Volume: theory against experiment

C4H14N2O7S2Zn (P-1): measured: 9.02 Å³/atom (296 K, diffraction) | calculated: r2SCAN+rVV10 8.63 Å³/atom
K2O2 (Cmce): measured: 19.10 Å³/atom (diffraction) | calculated: HSE06 hybrid DFT 19.1 Å³/atom; r2SCAN meta-GGA 18.78 Å³/atom; DFT (PBE) 19.71 Å³/atom
aragonite CaCO3 (Pnma): measured: 11.35 Å³/atom (diffraction); 11.35 Å³/atom (diffraction); 11.35 Å³/atom (diffraction) | calculated: HSE06 hybrid DFT 11.41 Å³/atom; PBE0 11.39 Å³/atom; r2SCAN meta-GGA 11.21 Å³/atom
NaH8BC4O4 (C2/c): measured: 9.01 Å³/atom (113 K, diffraction) | calculated: r2SCAN+rVV10 8.61 Å³/atom
BaYCuTe3 (Cmcm): measured: 30.44 Å³/atom (diffraction) | calculated: DFT (PBE) 31.66 Å³/atom; HSE06 hybrid DFT 31.48 Å³/atom; r2SCAN meta-GGA 31.55 Å³/atom
Dy2Zn17 (P63/mmc): measured: 16.04 Å³/atom (diffraction) | calculated: r2SCAN meta-GGA 15.38 Å³/atom
Cu12Sb4S13 tetrahedrite: measured: 19.00 Å³/atom (295 K, diffraction) | calculated: DFT-LDA 17.58 Å³/atom; HSE06 hybrid DFT 19.4 Å³/atom; DFT (PBE) 19.33 Å³/atom
C6H13NO3 (P-1): measured: 8.51 Å³/atom (173 K, diffraction) | calculated: r2SCAN+rVV10 7.87 Å³/atom
Li2SrNb2O7 (I4/mmm): measured: 11.76 Å³/atom (diffraction) | calculated: HSE06 hybrid DFT 11.72 Å³/atom; DFT (PBE) 12.08 Å³/atom; DFT-LDA 11.35 Å³/atom
C22H42 (P-1): measured: 7.97 Å³/atom (173 K, diffraction) | calculated: r2SCAN+rVV10 7.42 Å³/atom
C4H4N2O2 (Pbca): measured: 10.21 Å³/atom (130 K, diffraction) | calculated: r2SCAN+rVV10 9.6 Å³/atom
hcp Hf (P63/mmc): measured: 22.38 Å³/atom (diffraction); 22.35 Å³/atom (diffraction) | calculated: PBE0 22.79 Å³/atom; TPSS 21.95 Å³/atom; DFT (PBEsol) 21.55 Å³/atom